When O2 Se1 [P4₂/mbc] is calculated with PET-OMat-S+D3(BJ) (machine-learned potential), the atomic volume is 15.0 Å^3/atom. Experimentally, O2 Se1 (P42/mbc) has a volume of 14.75 Å³/atom (286 K, diffraction).

When YLuAl2O6 [P-3m1] is calculated with r2SCAN, the atomic volume is 11.5 Å^3/atom.

We ran PBEsol on Al8 Ir1 [I4/mmm] and found that its atomic volume is 15.3 Å^3/atom.

We ran HSE06+D3(BJ) on Nb1 S4 Se2 Sn2 [C2/m] ((001) in-plane biaxial strain of -1.5%) and found that its atomic volume is 21.4 Å^3/atom.